{"compound": "orthorhombic Al₆PAs₅", "space_group": "C222, #21", "system": "(001) in-plane biaxial strain of +1.5%", "method": "DFT (PBEsol)", "ΔE vs. the undeformed cell [meV/atom]": 3.293, "average of the two in-plane principal stresses (tension taken as positive) [GPa]": 1.571}
{"compound": "cubic Nb₂FeMn", "space_group": "Fm3̄m, #225", "method": "r2SCAN meta-GGA", "remark": "without LO-TO splitting", "maximum zone-center phonon frequency (no LO-TO splitting) [1/cm]": 239}
{"compound": "trigonal SrAg₂Te₂", "space_group": "P3̄m1, #164", "method": "r2SCAN meta-GGA", "m_e* [m₀]": 0.14}
{"compound": "TlBiS2", "space_group": "R-3m", "system": "at 1 GPa", "method": "SCAN", "cell volume per atom [Å³ per atom]": 26.4, "expt.": "TlBiS2 (R-3m) at ambient pressure: volume = 26.59 Å³/atom (295 K, diffraction)"}
{"compound": "orthorhombic Cu₅Al", "space_group": "Cmmm, #65", "system": "lattice parameters set to Ni₅Al values", "method": "DFT (PBEsol)", "remark": "without LO-TO splitting", "maximum zone-center phonon frequency (no LO-TO splitting) [1/cm]": 359}
{"compound": "cubic RuPdP", "space_group": "F4̄3m, #216", "method": "PET-OMAD-S (machine-learned potential)", "ΔH_f [eV atom⁻¹]": -0.53}
{"compound": "monoclinic SnO₂", "space_group": "C2/m, #12", "method": "DFT (PBEsol)", "cell volume per atom [Å³ per atom]": 12.9, "expt.": "SnO2 (P42/mnm): volume = 11.92 Å³/atom (diffraction)"}
{"compound": "tetragonal PdNiSi", "space_group": "P4₂/mmc, #131", "method": "r2SCAN meta-GGA", "resistivity ρ at 300 K [uOhm cm]": 6.7}